We ran HISS on CoMo5W2 in Pmmm, #47 and found that its calculated E_gap is 0.00 eV.
When Pb2CuBa in Cmcm, #63 (at the lattice parameters of BaCuSn2) is calculated with GGA-PBEsol, the calculated E_gap is 0.00 eV.
We ran HSE on Cu2Pd3W in P4/mmm, #123 (+2% biaxial strain in (001), no Poisson relaxation) and found that its calculated E_gap is 0.00 eV.
When CaSrS4 in P4/nbm, #125 is calculated with GW (G0W0@r²SCAN), the calculated E_gap is 2.98 eV.
We ran HSE on TiZr3Se8 in Cmmm, #65 and found that its calculated E_gap is 0.49 eV.
We ran HSE06+D3(BJ) on Mo3NbS3Se5 in P3m1, #156 (pressure: 1 GPa) and found that its calculated E_gap is 0.00 eV.
We ran GGA-PBEsol on NiRuCo6 in Pmm2, #25 and found that its calculated E_gap is 0.00 eV.
When CuTlO2 in P63/mmc, #194 (+3% biaxial strain in (0001), no Poisson relaxation) is calculated with HSE, the calculated E_gap is 0.00 eV.
When In7Te in Fm-3m, #225 (+1.6% axial strain in the [111] direction) is calculated with HSE, the calculated E_gap is 0.00 eV.
When BaZrN2 in R-3m is calculated with HISS (remark: doubtful), the calculated E_gap is 0.79 eV. Measurements on BaZrN2 (P4/nmm) find a band gap of 1.97 eV (polycrystal, optical absorption edge).
When MnRb2Cl6 in Fm-3m, #225 (parallel spin configuration) is calculated with HSE06+SOC, the calculated E_gap is 2.06 eV.
When MgBaAsF in P4/nmm, #129 is calculated with evGW0@PBEsol, the calculated E_gap is 2.55 eV.